Compound; Symmetry; Case; measured; Theory; Formation energy from the elements [eV per atom]
pyrite-type platinum diantimonide; Pa3̄; -; formation enthalpy = -159.6 kJ/mol (powder, high-temperature direct synthesis calorimetry); DFT-PBE; -0.46
Y2Mo4O15; P21/c; -; -; revPBE; -2.35
D022 NbAl3; I4/mmm; -; -; vdW-DF2; -0.42
rock-salt LaSe; Fm-3m; -; formation enthalpy = -398.5 kJ/mol (298 K); rev-vdW-DF2; -2.04
hexacarbonylchromium; Pnma; -; -; r²SCANh; -0.73
B₅BaKO₉; P2₁/c; -; -; DFT-PBEsol; -2.62
KBH4; P42/nmc; -; KBH4 (Fm-3m): formation enthalpy = -227.4 kJ/mol (298 K); rVV10; -0.45
monoclinic CaO₅Si₂; -; -; CaO5Si2 (P-1): formation enthalpy = -2483 kJ/mol, or -3.217 eV per atom (by high-temperature oxide melt calorimetry); vdW-DF2; -3.01
rock-salt rubidium bromide; Fm3̄m; -; formation enthalpy = -95.9 kcal/mol (single crystal, 298 K); BEEF-vdW; -1.85
A15 GeV₃; Pm3̄n; on the r2SCAN structure; formation enthalpy = -141.2 kJ/mol, or -0.3659 eV/atom (cubic, 298 K); RPA; -0.38
Fe2VSn; Fm-3m; -; -; rVV10; 0.00
α-KNO3; Pnma; -; formation enthalpy = -494.5 kJ/mol (298.15 K, National Bureau of Standards evaluation of thermochemical measurements); DFT-PBE; -1.01
D022 Pd₃Ta; -; -; formation enthalpy = -144.4 kJ/mol (direct synthesis calorimetry at 1473 K); PBE+D3; -0.51
α-iron tetraphosphide; -; -; -; vdW-DF-cx; -0.45
zircon-type dysprosium vanadate; -; -; -; hybrid DFT (HSE06); -3.16
γ-indium monoselenide; -; -; formation enthalpy = -118 kJ/mol (rhombohedral, 298 K); BEEF-vdW, with its ensemble's spread; -0.52
CuMg₂; Fddd; -; formation enthalpy = -0.099 eV per atom (by calorimetry); PET-MAD (a learned potential that was trained on r²SCAN), at its own relaxed structure and not DFT's; -0.10
monoclinic copper germanium sulfide; -; -; formation enthalpy = -213.7 kJ/mol (298 K, EMF with Cu4RbCl3I2 solid electrolyte); HSE06+D3; -0.42
GdPt; Pnma; -; formation enthalpy = -218.6 kJ/mol (powder, direct synthesis calorimetry); r²SCAN+rVV10; -1.26
Cs₂HgSe₂; Pbam; -; -; r²SCAN+D4; -1.03
cubic copper(I) nitride; -; -; formation enthalpy = 17.8 kcal/mol (298 K); revTPSS; 0.45
1T-zirconium(IV) sulfide; -; -; formation enthalpy = -1.956 eV/atom (298 K); hybrid DFT (HSE06); -1.75
B2 AuTm; -; -; -; rev-vdW-DF2; -0.93
InBr; Cmcm; -; formation enthalpy = -0.907 eV/atom (298 K); revTPSS; -0.62
B₃CsGeO₇; Pna2₁; -; -; hybrid DFT (HSE06); -2.33
BrCsI₂Pb; Pnma; -; -; AM05; -1.09
titanium oxybromide; Pmmn; -; -; LAK; -2.42
Hg3Se2Br2; C2/m; -; -; r²SCAN+rVV10, corrected for spin-orbit coupling; -0.44
barium magnesium fluoride; Cmc2₁; -; -; rev-vdW-DF2; -3.86
lithium metagermanate; Cmc2₁; -; -; revPBE; -1.85
CoLi₃MnNiO₆; C2; -; -; PBE+D3; -1.66
iridium diselenide; Pnma; -; -; AM05; -0.34